1. LiH in Fm-3m: r2SCAN+rVV10 mean atomic volume 8.0 Å^3/atom; vs experiment: volume = 8.16 Å³/atom (diffraction)
2. AlB2-type B$_{2}$U: r2SCAN modulus of elasticity in shear 213.7 GPa, Young's modulus 476 GPa; vs experiment: shear modulus = 145.5 GPa (polycrystal, resonant ultrasound), Young's modulus = 316.3 GPa (polycrystal, resonant ultrasound)
3. CsP$_{3}$Rb$_{4}$Sn in P2$_{1}$/c, No. 14: r2SCAN+rVV10 modulus of elasticity in shear 9 GPa, Young's modulus 24 GPa
4. Ti3AlN in Pm-3m: r2SCAN, for the best-conducting or the mean polarisation (remark: above a zero of ε1 at 0.96 eV that is too damped to count) ħω_p of the lowest plasmon (most conductive polarisation or polarisation average) 14.38 eV
5. K$_{2}$LiO$_{4}$V in P2$_{1}$/c, No. 14: HSE06 calculated band gap 5.63 eV
6. Ba7Th(BO3)6 in R-3: HSE06 calculated direct band gap 6.02 eV, calculated E$_{g}$ (with SOC) 5.92 eV
7. BeSe$_{4}$Zn$_{3}$ in P$\bar{4}$3m, No. 215: r2SCAN volumetric mass density 5.09 g/cm³, formation energy with respect to competing phases 17 meV per atom, cohesive energy 3.15 eV/atom
8. CoMn$_{5}$S$_{4}$ in Pm, No. 6: r2SCAN modulus of elasticity in shear 33 GPa, Young's modulus 87 GPa
9. Ag9Zn2Si2 in I-43m: r2SCAN mean atomic volume 16.4 Å^3/atom
10. Al$_{9}$Ga$_{6}$Mg$_{3}$Sc$_{2}$ in R$\bar{3}$m, No. 166: r2SCAN modulus of elasticity in shear 48 GPa, Young's modulus 120 GPa
11. NiAs-type IrSn: r2SCAN net magnetic moment μ 0.00 μB/atom
12. Ba3Pd2Cu2 in R-3m: PBEsol electrical resistivity at 300 K 23.5 μΩ cm
13. CrO$_{8}$Ta$_{2}$Zn$_{2}$ in P$\bar{1}$, No. 2: Boltzmann equation in r2SCAN+U (remark: without scattering by spins) κ$_{L}$,max/κ$_{L}$,min (r2SCAN+U, 300 K) 1.9, lattice thermal conductivity along the least conductive direction at 300 K (r2SCAN+U) 2.56 W/(m K), r2SCAN+U BTE lattice thermal conductivity κ$_{lat}$ at 300 K, averaged over x, y and z 3.69 W/(m K)
14. CoMn$_{3}$Ni$_{2}$ (10$\bar{1}$3) in P$\bar{3}$m1, No. 164: r2SCAN surface energy per unit area 2.52 J m⁻²
15. AsCd$_{2}$P$_{3}$Si$_{2}$ in C2, No. 5: perturbation theory (r2SCAN) clamped-ion permittivity ε$_{∞}$ used for AMSET transport calculations 10.0
16. HfMgO$_{6}$W in R3, No. 146: HSE06 calculated direct band gap 4.85 eV, calculated E$_{g}$ (with SOC) 4.67 eV